Calculated properties

Crystal; Space group; Case; Functional; Remark; Result; experiment
SnTi₂Mg; P4/mmm; neutral antisite titanium on the tin sublattice, 32-atom cell; DFT-PBEsol; -; density of states within about 0.4 eV of the Fermi level 1.065 states/eV per atom; -
LaAs₂; P2₁/c; (001) surface, 20.3 Å film; DFT-PBEsol; -; electron affinity 3.47 eV; -
GaNbO4; P2/c; -; HISS+SOC; -; calculated band gap 5.57 eV; -
Al₈PAs₃Sb₄; Pm; aluminum-site zinc (site 7 of 8), 1 in 16; optB86b-vdW; doubtful: it includes the strain energy of another functional's geometry; substitution energy 0.53 eV; -
Ag₂TeS₂Se; Cmc2₁; (010) surface, 8.4 Å film; MS1; doubtful: it includes the strain energy of another functional's geometry; surface energy 0.01 J/m2; -
TiNiLa₂O₆; R3̄; -; DFT (r2SCAN); not the ground state; "hole mass (harmonic mean over directions) 0.895 m_e; largest spin moment on one atom 1.661 μB"; TiNiLa2O6 (P21/c): ordered moment 2.05 μB (for Ni, 1.5 K, neutron powder diffraction)
TiZrHf₂Te₈; C2/m; 2D form, 2 layers; N12; -; density of states within about 0.2 eV of the Fermi level 0.324 states/eV per atom; -
Ga₃Al₃Mn₂; C222; -; hybrid DFT (HSE06); doubtful; "shear modulus (Hill average) 37.12 GPa; Young's modulus (Hill average) 93.57 GPa; highest zone-centre vibration of the computed cell 309.7 cm⁻¹; energy of mixing from MnAl3 and MnGa3 in the I4/mmm structure -3.284 meV/atom; Poisson's ratio (Hill average) 0.260; longitudinal speed of sound in a polycrystal 4.712 km/s"; -